Ag1 Al2 B2 Na3 S8 (space group C2) by DFT (r2SCAN) -> onset of strong absorption (10 per μm) 4.250 eV, reflectance at 589 nm 16.14 %, refractive index at 589 nm 2.343, extinction coefficient at 589 nm 0.000, refractive index at 193 nm 2.617, extinction coefficient at 193 nm 1.629
Ag2 Ca1 Ge1 S4 (space group I222) by HSEsol -> onset of strong absorption (10 per μm) 3.317 eV, reflectance at 589 nm 20.48 %, refractive index at 589 nm 2.653, extinction coefficient at 589 nm 0.013, refractive index at 193 nm 2.455, extinction coefficient at 193 nm 1.663
Rh4BiP3S4 (space group R3) by DFT-PBEsol -> onset of strong absorption (10 per μm) 1.437 eV, reflectance at 589 nm 53.12 %, refractive index at 589 nm 5.393, extinction coefficient at 589 nm 2.268, refractive index at 193 nm 1.533, extinction coefficient at 193 nm 1.994
AlGa3Se2S2Te2 (space group P1) by HSE12 -> onset of strong absorption (10 per μm) 3.482 eV, reflectance at 589 nm 19.15 %, refractive index at 589 nm 2.556, extinction coefficient at 589 nm 0.000, refractive index at 193 nm 2.618, extinction coefficient at 193 nm 1.825
kesterite Cu2ZnGeS4 (space group I-4) by DFT-PBEsol -> onset of strong absorption (10 per μm) 1.608 eV, reflectance at 589 nm 27.42 %, refractive index at 589 nm 2.821, extinction coefficient at 589 nm 0.973, refractive index at 193 nm 2.536, extinction coefficient at 193 nm 2.177 [experiment: refractive index 2.65 (at 886 nm, variable-angle spectroscopic ellipsometry)]
Fe1 In6 Os1 (space group Pmn2_1) by DFT (r2SCAN) -> onset of strong absorption (10 per μm) 0.897 eV, reflectance at 589 nm 48.51 %, refractive index at 589 nm 4.849, extinction coefficient at 589 nm 1.858, refractive index at 193 nm 0.856, extinction coefficient at 193 nm 2.479
Cd2Nb2O7 (cadmium pyroniobate) (space group C2/m) by DFT-PBEsol -> onset of strong absorption (10 per μm) 3.584 eV, reflectance at 589 nm 13.72 %, refractive index at 589 nm 2.177, extinction coefficient at 589 nm 0.000, refractive index at 193 nm 2.341, extinction coefficient at 193 nm 0.894
As8 Ba7 Ge4 Sr1 (space group P1) by DFT (r2SCAN) -> onset of strong absorption (10 per μm) 1.449 eV, reflectance at 589 nm 37.04 %, refractive index at 589 nm 3.581, extinction coefficient at 589 nm 1.329, refractive index at 193 nm 1.439, extinction coefficient at 193 nm 1.987
CsSr2SbO5 (space group Immm) by hybrid DFT (HSE06) -> onset of strong absorption (10 per μm) 5.601 eV, reflectance at 589 nm 8.655 %, refractive index at 589 nm 1.834, extinction coefficient at 589 nm 0.000, refractive index at 193 nm 1.954, extinction coefficient at 193 nm 0.406
Be8 O1 S7 (space group Imm2) by hybrid DFT (HSE06) -> onset of strong absorption (10 per μm) 6.126 eV, reflectance at 589 nm 14.24 %, refractive index at 589 nm 2.212, extinction coefficient at 589 nm 0.000, refractive index at 193 nm 3.148, extinction coefficient at 193 nm 0.234
Mg4Te3SO16 (space group P-43m) by DFT-PBEsol -> onset of strong absorption (10 per μm) 3.887 eV, reflectance at 589 nm 4.657 %, refractive index at 589 nm 1.550, extinction coefficient at 589 nm 0.000, refractive index at 193 nm 1.690, extinction coefficient at 193 nm 0.006
Cl2 Hf1 S2 (space group C2/m) by DFT (r2SCAN) -> onset of strong absorption (10 per μm) 3.759 eV, reflectance at 589 nm 17.45 %, refractive index at 589 nm 2.435, extinction coefficient at 589 nm 0.014, refractive index at 193 nm 1.959, extinction coefficient at 193 nm 1.367
SrSnO3 (strontium stannate) (space group Imma) by DFT (r2SCAN) -> onset of strong absorption (10 per μm) 4.020 eV, reflectance at 589 nm 11.45 %, refractive index at 589 nm 2.023, extinction coefficient at 589 nm 0.000, refractive index at 193 nm 2.280, extinction coefficient at 193 nm 0.338
Cs4 O4 Rh1 (space group C2/m) by hybrid DFT (HSE06) -> onset of strong absorption (10 per μm) 2.714 eV, reflectance at 589 nm 13.05 %, refractive index at 589 nm 2.131, extinction coefficient at 589 nm 0.000, refractive index at 193 nm 2.075, extinction coefficient at 193 nm 0.536
HfZr3O8 (space group I-42m), neutral Hf interstitial, 24-atom cell by DFT (r2SCAN) -> onset of strong absorption (10 per μm) 1.142 eV, refractive index at 589 nm 2.482, refractive index at 193 nm 2.702, extinction coefficient at 193 nm 0.543
Cu1 F6 Na1 Ti1 (space group P312) by PBE0 -> onset of strong absorption (10 per μm) 3.469 eV, reflectance at 589 nm 9.440 %, refractive index at 589 nm 1.887, extinction coefficient at 589 nm 0.000, refractive index at 193 nm 0.997, extinction coefficient at 193 nm 0.229